Calculated properties

## B2BeF8 in I-42d
r2SCAN results
high-frequency dielectric constant ε_∞ (r2SCAN): 1.57

## AlBe2CuSe4 in Pc
r2SCAN results
high-frequency dielectric constant ε_∞ (r2SCAN): 6.18

## ordered Rb0.5Li0.5F in C2/c
r2SCAN results
high-frequency dielectric constant ε_∞ (r2SCAN): 2.00

## MgZr(PO4)2·4H2O in P-1
r2SCAN results
high-frequency dielectric constant ε_∞ (r2SCAN): 2.69

## As4ClCsO6 in P6/mmm
r2SCAN results
high-frequency dielectric constant ε_∞ (r2SCAN): 3.48

## Cl3K2Tl in Cmcm
r2SCAN results
high-frequency dielectric constant ε_∞ (r2SCAN): 3.01

## alpha-As2BaZn2 in Pnma
r2SCAN results
high-frequency dielectric constant ε_∞ (r2SCAN): 12.49

## Al2RaSe4 in I422
r2SCAN results
high-frequency dielectric constant ε_∞ (r2SCAN): 4.68

## Ge2O5Sr in P-1
r2SCAN results
high-frequency dielectric constant ε_∞ (r2SCAN): 3.56

## NO2SrTa in Pmc2_1
r2SCAN results
high-frequency dielectric constant ε_∞ (r2SCAN): 5.88

## Lu2O6Te in P2/c
r2SCAN results
high-frequency dielectric constant ε_∞ (r2SCAN): 4.10

## Sr2PbO4 in Pbam
r2SCAN results
high-frequency dielectric constant ε_∞ (r2SCAN): 4.25

## Al2CuLiSe4 in I-4
r2SCAN results
high-frequency dielectric constant ε_∞ (r2SCAN): 5.66

## AgAs2Cs2K3 in C222_1
r2SCAN results
high-frequency dielectric constant ε_∞ (r2SCAN): 5.70

## ClPSr2 in R-3m
r2SCAN results
high-frequency dielectric constant ε_∞ (r2SCAN): 4.83

## MgO6Pb2Te in R-3
r2SCAN results
high-frequency dielectric constant ε_∞ (r2SCAN): 5.06

## B2O6RbTa in Pmn2_1
r2SCAN results
high-frequency dielectric constant ε_∞ (r2SCAN): 3.09

## BaCu2S4Sn in P3_121
r2SCAN results
high-frequency dielectric constant ε_∞ (r2SCAN): 7.84
lab value: BaCu2S4Sn (trigonal P31): electronic permittivity = 4.8 (film, spectroscopic ellipsometry)

## BiISe in Pnma
r2SCAN results
high-frequency dielectric constant ε_∞ (r2SCAN): 9.64

## CdP2Sr2 in Cmc2_1
r2SCAN results
high-frequency dielectric constant ε_∞ (r2SCAN): 8.02

## NaBa2NpO6 in Fm-3m
r2SCAN results
high-frequency dielectric constant ε_∞ (r2SCAN): 3.82

## Bi2O2Se in I4/mmm
r2SCAN results
high-frequency dielectric constant ε_∞ (r2SCAN): 10.95
lab value: electronic permittivity = 13.3 (single crystal, in the basal plane, infrared reflectivity fit)

## BaHfO8V2 in C2/m
r2SCAN results
high-frequency dielectric constant ε_∞ (r2SCAN): 3.57

## Rb3S4Ta in I-43m
r2SCAN results
high-frequency dielectric constant ε_∞ (r2SCAN): 3.37